Al2 Sm1 Zn2 (space group I4/mmm); r²SCAN; mean atomic volume: 19 Å³ per atom
Al2 Te5 (space group C2/m); r2SCAN+rVV10; mean atomic volume: 33 Å³ per atom
Al16 Cu1 Ga8 In7 O48 (space group C2); r²SCAN; mean atomic volume: 11 Å³ per atom
C8 He1 V8 (space group F-43m), spin-unpolarized; r²SCAN; mean atomic volume: 9 Å³ per atom
Ba2 S8 Sn3 (space group C2/m); r²SCAN; mean atomic volume: 28 Å³ per atom
Pt1 Sn1 U1 (space group P-62m); r²SCAN; mean atomic volume: 23 Å³ per atom [expt.: Pt1 Sn1 U1 (F-43m): volume 24.14 Å³/atom (diffraction)]
O6 Sn5 (space group P21/c); r2SCAN+rVV10; mean atomic volume: 17 Å³ per atom
rhombohedral AgBiSe2 (space group R-3m), spin-unpolarized; r2SCAN+rVV10; mean atomic volume: 24 Å³ per atom [expt.: AgBiSe2 (R-3m): volume 24.77 Å³/atom (diffraction)]
K2 Pd2 Sn1 (space group R-3m); r2SCAN+rVV10; mean atomic volume: 37 Å³ per atom
eta2-CuAl (space group C2/m); r2SCAN+rVV10; mean atomic volume: 14 Å³ per atom [expt.: volume 14.03 Å³/atom (diffraction)]
Cu1 Mg7 O32 Sc16 (space group P-43m); r2SCAN0; mean atomic volume: 12 Å³ per atom
Ba1 Ge1 (space group Cmcm); r²SCAN; mean atomic volume: 33 Å³ per atom [expt.: volume 32.45 Å³/atom (diffraction)]